Simulation summary

## Nb (space group Cccm)
r2SCAN results
computed band-gap energy: 0.0 eV
measured: Nb (phase not stated): band gap = 0 eV (a metal, no gap)

## Ti₂VMoN₂ (space group Imm2), -3% uniaxial strain parallel to [001]
r2SCAN+rVV10 results
D(E) averaged from about 0.2 eV below to about 0.2 eV above E_F: 0.664 states/eV per atom
ΔE vs. the undeformed cell: 6.354 meV per atom
uniaxial tensile stress (negative in compression): -5.423 GPa

## CaZnSi (space group I4₁md)
HISS results
remark: without LO-TO splitting
highest phonon wavenumber at q = 0 (without LO–TO splitting): 330 cm-1

## CuInSiS₄ (space group I4̄)
PET-OMAD-S+D3(BJ) (machine-learned potential) results
c44: 38.20 GPa
Voigt-Reuss-Hill Poisson ratio ν_VRH: 0.299
longitudinal acoustic velocity (polycrystalline average): 4.443 km/s
speed of sound (shear waves, polycrystal): 2.377 km/s
θ_D^el: 290.2 K

## orthorhombic Cu₃Ge, -1% uniaxial strain parallel to [001]
r2SCAN results
lowest optical phonon frequency at Γ (imaginary shown as negative): 107.0 cm-1

## Cu₃SbSe₄ (space group P4̄3m)
PET-OMat-S (machine-learned potential) results
V/N: 23 A^3/atom
measured: Cu3SbSe4 (I-42m): volume = 22.59 Å³/atom (diffraction)

## NaBeP (space group P4/nmm)
r2SCAN results
static dielectric constant κ: 12

## HgP₂ (space group P6₃/mmc)
LDA results
lowest optical phonon frequency at Γ (imaginary shown as negative): 17.85 cm-1